First-principles data

Task: estimate the HSE06 result for AgCNS (space group Cm).
Answer: calculated energy band gap 3.38 eV
Experimentally, AgCNS (C2/c) has a band gap of 3.4 eV (powder, nanostructure, diffuse reflectance).

Task: estimate the HISS+SOC result for Ba2ReH7 (space group Cm) ((001) biaxial strain, ε = +1.6%).
Answer: calculated direct band gap 2.916 eV

Task: estimate the PBEsol result for Sr2In (space group I4/mmm).
Answer: Debye characteristic temperature from elastic data 171.7 K

Task: estimate the PBEsol result for SrMgO2 (space group P4/mmm).
Answer: Debye characteristic temperature from elastic data 567.0 K

Q: What does HSE06 give for Cu3Au-type MnZn3 (remark: not the ground state)?
A: The magnetization M is 0.93 μB per atom.

Task: estimate the MACE-MPA-0 (machine-learned potential) result for Sc2GeC (space group R3m).
Answer: volume 16.6 Å^3/atom

Task: estimate the r²SCAN result for InGa3PSb2As (space group Pmm2) (uniaxial strain ∥ [001]: -1%).
Answer: volume 26.4 Å^3/atom

Q: What does r²SCAN give for Pd4Zn3Al (space group I4/mmm)?
A: The unit cell dimension a is 4.391 Å, the length of lattice vector c is 11.61 Å, the mass per unit volume is 9.628 g/cm³ and the average nearest-neighbour interatomic distance is 2.626 Å.

Q: What does rVV10 give for Mg3Ge2ZnO6 (space group Pm) (in the unit cell of Mg3Sn2ZnO6)?
A: The calculated energy band gap is 2.02 eV.

Task: estimate the PBEsol result for Ga4Al3Sb7 (space group R3m).
Answer: electron effective mass m* 0.03 m_0

Task: estimate the r²SCAN+D3(BJ) result for Sr2PtH4 (space group I4/mmm) (+2% biaxial strain in the (001) plane, other dimensions held).
Answer: strain energy 3.982 meV/atom and direction-averaged in-plane stress σip (positive for tension) 2.131 GPa

Q: What does HSE06 give for ferroelectric orthorhombic zirconium(IV) oxide ((010) biaxial strain, ε = +1%)?
A: The calculated energy band gap is 5.46 eV.
As measured, unstrained ZrO2 (P21/c) has a band gap of 5.5 eV.